Computed values

We ran MS0 on BrCa4ClH6 (C2/m) and found that its calculated minimum direct band gap is 2.729 eV.
When Br4Cl2Cs2Se (I4/mmm) is calculated with r²SCAN, the formation energy from the elements is -1.26 eV per atom.
When Hf3S2Te4 (P3m1) is calculated with r2SCAN+rVV10 (remark: doubtful: it includes the strain energy of another functional's geometry), the formation energy from the elements is -1.26 eV per atom.
We ran TM on Pt2RhRu5 (P3m1) (remark: doubtful: it includes the strain energy of another functional's geometry) and found that its formation energy from the elements is 0.01 eV per atom.
When A15 Cr3Pt (Pm-3n) (+1.5% biaxial strain in the (111) plane) is calculated with PET-OMat-S (machine-learned potential), the energy difference ΔE with respect to the unstrained lattice is 1.333 meV atom⁻¹ and the mean in-plane stress (negative in compression) is 1.063 GPa.
When Co2Si2Zr (I4/mmm) is calculated with r2SCAN+rVV10, the N(E) within ~0.2 eV of EF is 0.448 states/eV per atom.
When Ge3Pd4Ti (I4/mmm) is calculated with PET-OMat-S (machine-learned potential), the formation energy from the elements is -0.40 eV per atom.
We ran PBEsol on Li2SnGeSe4 (Cm) (on the lattice of Li2SnGeS4) and found that its calculated energy gap is 0.76 eV.
We ran r²SCAN on SnS2 (Fd-3m) and found that its average volume per atom is 23.7 A^3/atom.
When Ba2In2O5 (Ima2) (+1% uniaxial strain along [010]) is calculated with PBEsol (remark: doubtful), the hole eff. mass (directional harmonic avg.) is 0.734 m_0.
When ordered Si0.5Sn0.5 (P6_3mc) is calculated with r²SCAN, the density ρ is 4.484 g/cc, the mean nearest-neighbour distance is 2.600 Å, the a is 4.237 Å, the cell length c is 6.992 Å and the minimum pair distance r_min around Sn sites is 2.600 Å.
We ran PBEsol on chalcopyrite As2GeMg and found that its conduction-band effective mass is 0.07 m_0.
When CaCrCl6 (R-3) is calculated with r²SCAN (remark: doubtful: two programs disagree under PBEsol), the density ρ is 2.635 g/cc and the a is 6.266 Å.
We ran HLE17 on chalcopyrite MgSiAs2 (I-42d) and found that its calculated energy gap is 1.89 eV. In the lab, it shows an optical gap of 1.83 eV (at an unstated temperature).
We ran rev-vdW-DF2 on ordered Ga0.625Al0.375Te0.125Se0.875 (P3m1) and found that its conduction-band effective mass is 0.13 m_0.
We ran HSE06 on MoTe8VW2 (P3m1) (+0.75% biaxial strain parallel to (0001)) and found that its net spin moment is 0.08 μ_B/atom.
When CaC2 (I4/mmm) (+1.5% biaxial strain in the (001) plane) is calculated with optB88-vdW, the average volume per atom is 16.3 A^3/atom. In experiments on unstrained CaC2 (P-1), the volume is 16.32 Å³/atom (diffraction).
When MgCd4STe4 (I-4m2) is calculated with PBEsol, the C13 is 37.67 GPa, the C33 is 52.45 GPa, the C44 is 18.81 GPa, the polycrystalline Poisson's ratio ν (Hill average) is 0.356, the isotropic aggregate VP is 3.424 km s⁻¹ and the vt (polycrystal) is 1.617 km s⁻¹.
We ran r²SCAN on GeTa2 (I4/mmm) and found that its average volume per atom is 17.0 A^3/atom.
When GeMg2O4 (I-42d) is calculated with r²SCAN, the calculated minimum direct band gap is 3.922 eV. In experiments on GeMg2O4 (spinel, Fd-3m), the optical gap is 5.1 eV (film, spectroscopic ellipsometry).
We ran LDA on CoMn (Pm-3m) (+1.5% axial strain in the [001] direction) and found that its average volume per atom is 10.8 A^3/atom.
We ran PET-MAD-S 1.6 (machine-learned potential) on ordered Sc0.6In0.2Al0.2N (R3m) and found that its lowest optical phonon frequency at Γ (imaginary shown as negative) is 108.6 cm-1.
When IrLu4O12Sc2 (P1) is calculated with PBEsol, the formation energy from the elements is -3.01 eV per atom.
We ran PBEsol+D3(BJ) on a nanosheet of InSe and found that its IP is 6.07 eV.